1. BaV5O8 [P4/m]: DFT-PBEsol formation energy from the elements -2.50 eV per atom
2. Mn5Ir4 [I4/mmm]: DFT (LDA) (remark: not the ground state; doubtful) net spin moment 0.75 μB per atom
3. Y3Hg2Al7 [R-3m]: PET-MAD-S 1.6 (machine-learned potential) formation energy from the elements -0.40 eV per atom
4. SrPtBr6 [R-3]: DFT-PBEsol calculated lowest direct bandgap 1.340 eV
5. Zn5HgSe3Te3 [P3m1]: MN12-SX calculated electronic band gap 1.21 eV
6. C6H5NO3 [P21/m]: r2SCAN+D3(BJ) volume per atom 9.6 Å^3/atom; vs observed: volume = 9.91 Å³/atom (125 K, diffraction)
7. BaTeWO6 [P3]: DFT-HSE06 calculated lowest direct bandgap 4.435 eV
8. CaLi2Ga [Fm-3m]: optB86b-vdW calculated electronic band gap 0.00 eV
9. Fe2PtAu3Ir2 [Pmmm], -1.6% biaxial strain in the (010) plane: DFT-r2SCAN density of states N(E) averaged over approximately E_F ± 0.2 eV 0.701 states/eV per atom, spin polarization P close to the Fermi level -53.20 %, largest local spin magnetic moment μ_spin 3.421 Bohr magnetons
10. Zn6SnSiNF [F-43m]: DFT-r2SCAN volume per atom 15.4 Å^3/atom
11. SrCu2GeSe4 [P3221]: DFT-r2SCAN density 5.192 g/cm^3, average nearest-neighbor distance 2.491 Å, length of lattice vector a 6.455 Å, cell length c 16.04 Å, average distance from the Se site to its 3 nearest neighbors 2.410 Å; vs observed: SrCu2GeSe4 (orthorhombic, Ama2): density = 5.279 g/cm³ (single crystal, from X-ray cell)
12. Mg2AlBiO6 [R3], (0001) in-plane biaxial strain of -0.8%: DFT-r2SCAN ΔE vs. the undeformed cell 1.754 meV/atom, avg. in-plane stress (+ = tension) -3.024 GPa
13. TaW7 [I4/mmm]: DFT (LDA) (remark: doubtful: it includes the strain energy of another functional's geometry) formation energy from the elements -0.05 eV per atom
14. B4P3As [I-42m], -3% strain applied along the [001] axis: DFT-PBEsol (remark: doubtful) static relative permittivity 9.8
15. cubic BZO [Pm-3m]: TM formation energy from the elements -3.45 eV per atom; vs observed: formation enthalpy = -1780 kJ/mol, or -3.689 eV/atom (298 K, Barin's thermochemical tables)
16. MnCo2Ni [I-4m2], on the lattice of WCo2Ni: DFT-r2SCAN density of states N(E) averaged over approximately E_F ± 0.2 eV 0.804 states/eV per atom, avg. Fermi velocity v_F 3.117 10⁵ m/s, spin polarization P close to the Fermi level -62.80 %, largest local spin magnetic moment μ_spin 3.567 Bohr magnetons